Calculated properties

## RbCaInP2 (P-4m2), -2.4% biaxial strain in the (001) plane
HSE06@PBE results
computed smallest valence-to-conduction band gap at the same k-point: 1.817 eV

## KSbO3 (R-3)
HSE06+D3(BJ)-ATM results
computed smallest valence-to-conduction band gap at the same k-point: 4.406 eV

## B4As3Sb (Cm), -1% biaxial strain in the (001) plane
LDA results
cell volume per atom: 14.2 A^3/atom

## SnCuAg2 (P-6m2, No. 187)
PBE results
heat of formation: 0.18 eV per atom

## InNiZr2Li (Cmmm, No. 65)
PBE results
Debye temperature from elastic wave velocities: 300.2 K

## GaCuAsCl (I2_12_12_1, No. 24)
PET-OMat-S (machine-learned potential) results
cell volume per atom: 23.0 A^3/atom

## Cs2Se5 (P212121)
PBEsol+D3(BJ) results
hole effective mass (harmonic mean over directions): 2.031 m₀

## MoAsF (R3m, No. 160), [1-100] axis strained uniaxially by +1.5%
PBE+D3(BJ) results
strain energy E_s: 1.823 meV/atom
axial stress under uniaxial loading (tensile positive): 2.621 GPa

## ζ′-SnAu5, -0.75% biaxial strain parallel to (0001)
r²SCAN results
remark: doubtful: the k-mesh, or the interpolation on it, may be too coarse
length of lattice vector a: 5.079 Å
unit-cell parameter c: 14.76 Å
ρ_calc: 16.67 g/cm^3
mean NN distance: 2.917 Å
minimum distance from Sn to its nearest neighbors: 2.933 Å
longest Sn bond length in the first coordination shell: 2.992 Å
measured: unstrained SnAu5 (ζ', hcp, R32): density 17.08 g/cm³; unstrained SnAu5 (R32): a = 5.092, c = 14.333 Å (diffraction)

## GeSiO4 (P21), +1.5% biaxial strain in the (001) plane
PBE results
remark: doubtful
hole effective mass (harmonic mean over directions): 2.485 m₀

## In3Li (Pm-3m, No. 221)
PBEsol results
lowest q = 0 optical phonon frequency ν_opt (minus sign if imaginary): 69.73 cm^-1

## BiLi5O (F-43m, No. 216), at 8 GPa
PBE+D3(BJ) results
hole effective mass (harmonic mean over directions): 0.207 m₀

## AlNiRu2 (Fm-3m, No. 225), at 6 GPa
PBEsol results
cell volume per atom: 12.3 A^3/atom

## NbRuBa2O6 (P4/mmm, No. 123)
MACE-MPA-0 (machine-learned potential) results
bulk modulus B_0: 155 GPa

## HoReFe11 (Imm2)
PBE results
heat of formation: -0.03 eV per atom

## wurtzite InAs (P63mc), -1% biaxial strain in the (0001) plane
PBEsol results
cell volume per atom: 27.8 A^3/atom
measured: unstrained InAs (F-43m): volume 27.79 Å³/atom (diffraction)

## monoclinic hafnium oxide
PBE results
computed band gap: 4.09 eV
measured: band gap 5.9 eV

## antifluorite potassium telluride, sheared by +1.8% between the [001] and [110] axes
PET-MAD-S 1.6 (machine-learned potential) results
strain energy E_s: 0.253 meV/atom
stress in shear: 0.109 GPa

## AsTaTe4 (Cmmm, No. 65), at 1 GPa
MACE-MPA-0 (machine-learned potential) results
cell volume per atom: 29.8 A^3/atom

## Sn2NiCo (Pmm2, No. 25), uniaxial [100] strain of +2.4%, laterally clamped
PBE results
magnetic moment: 0.11 μ_B/atom

## PdAuSn2 (P-3m1), +2% uniaxial strain along [0001], other dimensions held
LAK results
density of states within about 0.2 eV of the Fermi energy: 0.349 states/eV per atom
average Fermi velocity: 9.704 10⁵ m/s
strain energy E_s: 3.669 meV/atom
axial stress under uniaxial loading (tensile positive): 2.245 GPa

## GeC5Si2 (Cm, No. 8), [100] axis strained uniaxially by -2%
GFN1-xTB (tight binding) results
computed band gap: 2.11 eV

## Ni4SeTe3 (P-3m1), P-3m1 order with 50% unlike pairs
optB86b-vdW results
remark: doubtful: the average over energy may be far from the value at the Fermi level itself, and can even change the other way
density of states within about 0.4 eV of the Fermi energy: 0.672 states/eV per atom

## BaSrTi2O6 (BST50) (Amm2, No. 38), in the BaSrHf2O6 lattice
r²SCAN+rVV10 results
hole effective mass (harmonic mean over directions): 1.405 m₀